* K2N2F (space group C2/m, No. 12): DFT (LDA) calculated band gap 0.0 eV
* GeSi7C2 (space group R3m): DFT-PBEsol bulk modulus 106 GPa
* beryllium zinc sulfide (BeZn4S5) (space group I-4m2, No. 119): PBEsol0+SOC calculated band gap 4.3 eV
* ordered Cs1.5Rb1.5Au2I (space group C2/m, No. 12): DFT-HSE06 density 4.580 g/cm³, mean distance to the nearest neighbour 3.647 Å, lattice constant a 9.112 Å, lattice constant b 15.76 Å, lattice constant c 9.098 Å, β of the conventional cell 109.6 °
* hafnium carbide (Hf2C) (space group P-3m1, No. 164): LAK density of states within about 0.2 eV of the Fermi level 0.614 states/eV per atom, mean Fermi velocity 3.774 10⁵ m/s
* indium gallium aluminum antimonide (InGaAlSb3) (space group C2221, No. 20): DFT-r2SCAN (remark: without LO-TO splitting) top optical phonon 318 cm-1
* MgZnSeTe (space group R3m): AFQMC cohesive energy 3.010 eV/atom
* LaPd5Sn2 intermetallic (space group I4/mmm, No. 139): GAM volume 19 Å³/atom
* ordered In0.2Al0.8P0.8Sb0.2 (space group R3m, No. 160), -3% uniaxial strain along [11-20]: DFT (LDA) volume 22 Å³/atom
* ordered Hf0.5Ti0.5GeO4 (space group Imm2, No. 44): DFT-r2SCAN (remark: without LO-TO splitting) top optical phonon 848 cm-1
* GaBAs2 (space group R3m, No. 160), at 5 GPa: MACE-MPA-0 (machine-learned potential) volume 18 Å³/atom
* nickel copper antimonide (NiCuSb2) (space group P-3m1, No. 164): DFT (LDA) lowest optical phonon at the zone centre (negative if imaginary) 118.6 cm⁻¹
* Ca3SiO (space group Imma, No. 74): DFT-PBEsol volume 20 Å³/atom; vs observed: Ca3SiO (Pnma): volume 20.98 Å³/atom (diffraction)
* ordered K1.5Na0.5Mo0.5W0.5O4 (space group P3m1, No. 156): SCAN0 calculated band gap 7.4 eV
* CdBe7S5Se3 (space group P3m1, No. 156): DFT-PBEsol lowest optical phonon at the zone centre (negative if imaginary) 38.07 cm⁻¹
* zirconium carbide (Zr3C) (space group Immm, No. 71): DFT-r2SCAN density 6.137 g/cm³, mean distance to the nearest neighbour 2.287 Å, lattice constant a 3.351 Å, lattice constant b 4.571 Å, lattice constant c 10.09 Å, mean distance from the Zr site to its 2 nearest neighbours 2.288 Å
* Hg6Se5Te (space group P3m1, No. 156): DFT-PBEsol volume 30 Å³/atom
* strontium sulfate (SrSO4) (space group I41/amd, No. 141): PET-OMAD-S (machine-learned potential) bulk modulus 66 GPa; vs observed: SrSO4 (celestite, Pnma): bulk modulus 81.9 GPa
* BaPtTeO6 (space group P312, No. 149): DFT-PBEsol energy of formation -1.5 eV/atom
* silver gold zinc chloride (AgAuZnCl4) (space group I-4, No. 82): HISS (remark: doubtful: it includes the strain energy of another functional's geometry) energy of mixing from Ag2ZnCl4 and Au2ZnCl4 in the I-4 structure -1.768 meV/atom
* aluminum iridium fluoride (AlIrF6) (space group R-3, No. 148): vdW-DF-C09 calculated band gap 2.3 eV
* Pt2Mo-type MoNi2 (space group Immm, No. 71): DFT-r2SCAN volume 12 Å³/atom
* rhodium aluminum bromide (RhAlBr6) (space group C2, No. 5): DFT (LDA) lowest optical phonon at the zone centre (negative if imaginary) 74.82 cm⁻¹
* ordered Ti2In0.5Al0.5C (space group P-6m2, No. 187): DFT-PBEsol phonon-limited resistivity at 300 K 12 μΩ cm
* tantalum zirconium carbide (Ta3ZrC4) (space group P-6m2, No. 187): rVV10 density of states within about 0.2 eV of the Fermi level 0.444 states/eV per atom
* AgIr2Cu (space group P4/mmm): rev-vdW-DF2 energy of formation 0.4 eV/atom
* IrSnTe (space group P21/c): r²SCAN+SOC calculated smallest direct gap 0.624 eV
* ordered LaP0.75Sb0.25 (space group Cmmm, No. 65): DFT-HSE06 energy of formation -1.7 eV/atom
* Cu2HgSiS2Se2 (space group Fmm2): DFT-HSE06 energy of formation -0.5 eV/atom
* Ca2LaYZn2 (space group Pm): DFT (LDA) density of states within about 0.4 eV of the Fermi level 1.034 states/eV per atom
* nickel tantalum fluoride (NiTaF6) (space group Fm-3m, No. 225): r²SCAN+rVV10 density of states within about 0.2 eV of the Fermi level 1.459 states/eV per atom, spin polarisation near the Fermi level -100 %, largest spin moment on one atom 1.471 μB
* Cs2SrMnI4Br2 (space group I4/mmm, No. 139): TASK (remark: doubtful) mean electron mass 2.00 m_e